## strontium lutetium hafnium oxide SrLu<sub>2</sub>HfO<sub>6</sub> (R-3), -1% equibiaxial strain in (0001)
HSE06 results
cell volume per atom: 14.7 Å³/atom

## barium manganese oxide Ba<sub>2</sub>MnO<sub>3</sub> (P-3m1), at a pressure of 16 GPa
PBEsol results
magnetization M: 0.76 μB/atom

## intermetallic RuCo<sub>2</sub>NiAl<sub>4</sub> (P4/mmm), -1.2% equibiaxial strain in (100)
SevenNet-0 (machine-learned potential) results
cell volume per atom: 12.2 Å³/atom

## intermetallic Lu<sub>5</sub>Ru<sub>4</sub>In (P4/mmm), at the lattice parameters of Sc<sub>5</sub>Ru<sub>4</sub>In
r²SCAN results
elastic constant C<sub>33</sub>: 222.2 GPa
elastic constant C<sub>44</sub>: 75.21 GPa
isotropic Poisson ratio (VRH): 0.325
v<sub>L</sub> (polycrystal): 4.492 km/s
polycrystalline transverse sound velocity: 2.286 km/s
Debye temperature from elastic constants: 293.6 K

## intermetallic Mg<sub>4</sub>RuZn<sub>3</sub> (P4/mmm)
LDA results
remark: doubtful: it includes the strain energy of another functional's geometry
E<sub>f</sub>: 0.02 eV/atom

## C<sub>6</sub>H<sub>4</sub>BrNO (P2<sub>1</sub>), at a pressure of 4 GPa
B3LYP results
calculated electronic band gap: 2.81 eV

## YNi7Al4 (Pm)
r²SCAN results
mean distance between the yttrium site and the 12 closest atoms: 2.914 Å

## intermetallic TaMoCo<sub>5</sub>Ni (P4/mmm)
r2SCAN-L results
remark: doubtful: it includes the strain energy of another functional's geometry
E<sub>f</sub>: -0.09 eV/atom

## C<sub>4</sub>H<sub>5</sub>BrN<sub>2</sub>O (P-1), -3% equibiaxial strain in (001)
r2SCAN+D3(BJ) results
calculated electronic band gap: 4.10 eV

## Mn6Te5S (R3), +1.6% uniaxial strain along [11-20], other dimensions held
r2SCAN+rVV10 results
largest atomic spin magnetic moment: 4.449 Bohr magnetons

## intermetallic Fe<sub>3</sub>Co<sub>2</sub>Pt<sub>6</sub>Ni (Amm2), at a pressure of 3 GPa
PBEsol results
cell volume per atom: 13.0 Å³/atom

## intermetallic MnPd<sub>2</sub>Ga (I4/mmm)
PBEsol results
lowest optical phonon frequency at Γ (imaginary shown as negative): 105.1 cm-1

## Ga8N7Sb (I-42m)
PET-OMat-S (machine-learned potential) results
modulus of rigidity (Hill average): 74.27 GPa
modulus of elasticity (Hill average): 187.7 GPa
elastic constant C<sub>11</sub>: 205.3 GPa
elastic constant C<sub>12</sub>: 95.95 GPa
elastic constant C<sub>13</sub>: 101.0 GPa
elastic constant C<sub>33</sub>: 185.7 GPa

## intermetallic Zr<sub>3</sub>Ga<sub>2</sub> (P4/mbm)
r2SCAN+SOC results
cell volume per atom: 19.9 Å³/atom
experiment: volume 19.94 Å³/atom (diffraction)

## TiSnS2Se2 (Cm)
r2SCAN+D3(BJ) results
cell volume per atom: 23.0 Å³/atom

## SbAs<sub>5</sub>S<sub>3</sub>Se<sub>6</sub> (Cm)
r2SCAN+D3(BJ) results
cell volume per atom: 23.5 Å³/atom

## AgHg2GaTe4 (I-42m), -1.5% biaxial strain in the (001) plane
r²SCAN results
cell volume per atom: 32.7 Å³/atom

## C<sub>6</sub>H<sub>12</sub>N<sub>2</sub>O<sub>4</sub> (P-1)
r2SCAN+D3(BJ) results
cell volume per atom: 7.9 Å³/atom
experiment: volume 8.17 Å³/atom (120 K, diffraction)

## Ag2S3 (R-3m), at 5 GPa
SOGGA results
DOS within ~0.2 eV of E<sub>F</sub>: 0.423 states/eV per atom

## intermetallic Pd<sub>5</sub>Ag (C2/m)
HISS results
DOS within ~0.2 eV of E<sub>F</sub>: 0.944 states/eV per atom

## In3Ga4P3As4 (R3m)
PET-OMat-S (machine-learned potential) results
modulus of rigidity (Hill average): 33.10 GPa
modulus of elasticity (Hill average): 83.28 GPa
elastic constant C<sub>11</sub>: 104.6 GPa
elastic constant C<sub>12</sub>: 34.20 GPa
elastic constant C<sub>13</sub>: 29.64 GPa
elastic constant C<sub>33</sub>: 120.7 GPa

## intermetallic PdAu<sub>3</sub>Ga<sub>6</sub> (P3m1), at a pressure of 16 GPa
r²SCAN results
cell volume per atom: 16.3 Å³/atom

## Zr<sub>4</sub>NbCN<sub>4</sub> (R3m), (0001)-plane biaxial strain: +3.6%, cell clamped out of plane
r²SCAN results
mean nearest-neighbour distance: 2.327 Å
minimum first-shell coordination distance d<sub>min</sub> of Zr: 2.309 Å
maximum first-shell bond length around zirconium: 2.395 Å

## Sn<sub>3</sub>Ge<sub>3</sub>Se<sub>5</sub>Te (P4mm)
PBEsol results
E<sub>f</sub>: -0.30 eV/atom

## indium tantalum niobium oxide In<sub>2</sub>TaNbO<sub>8</sub> (P2)
PBEsol results
cell volume per atom: 12.0 Å³/atom

## intermetallic CuCo<sub>3</sub>Al<sub>2</sub> (P4/mmm)
LDA results
DOS within ~0.2 eV of E<sub>F</sub>: 0.975 states/eV per atom
electron spin polarization in an energy window around E<sub>F</sub>: -45.75 %
largest atomic spin magnetic moment: 0.396 Bohr magnetons
MAE (positive for easy axis): -0.015 meV per atom
magneto-crystalline anisotropy energy (MAE) per volume (positive values favour an easy axis): -0.228 MJ/m³
local orbital moment on the most magnetic species: 0.016 Bohr magnetons

## ruthenium boride Ru<sub>2</sub>B<sub>3</sub> (P6<sub>3</sub>/mmc), +2% equibiaxial strain in (11-20)
PET-MAD-S 1.6 (machine-learned potential) results
cell volume per atom: 9.6 Å³/atom
experiment: unstrained Ru2B3 (P63/mmc): volume 9.36 Å³/atom (diffraction)

## Cr3C2 (Cmcm), +1.2% uniaxial strain along [010]
HSE12 results
calculated electronic band gap: 0.00 eV
experiment: unstrained Cr3C2 (Pnma): band gap 0 eV (metallic, no gap)

## Mg<sub>3</sub>ZnCd<sub>2</sub>S<sub>4</sub>Se<sub>2</sub> (P1)
PBEsol+U results
direction-averaged hole mass m<sub>h</sub> (harmonic mean): 0.547 m_0

## chromium silver zinc oxide Cr<sub>4</sub>AgZnO<sub>8</sub> (F-43m)
HSE06 results
cell volume per atom: 10.8 Å³/atom

## intermetallic CoLi<sub>7</sub> (Fm-3m)
PBEsol results
remark: not the ground state
DOS within ~0.2 eV of E<sub>F</sub>: 0.635 states/eV per atom
electron spin polarization in an energy window around E<sub>F</sub>: -37.09 %
modulus of rigidity (Hill average): 11.27 GPa
modulus of elasticity (Hill average): 28.46 GPa
elastic constant C<sub>11</sub>: 27.25 GPa
elastic constant C<sub>12</sub>: 16.38 GPa

## Cs<sub>5</sub>HF<sub>4</sub> (C2/m)
PBEsol results
E<sub>f</sub>: -2.18 eV/atom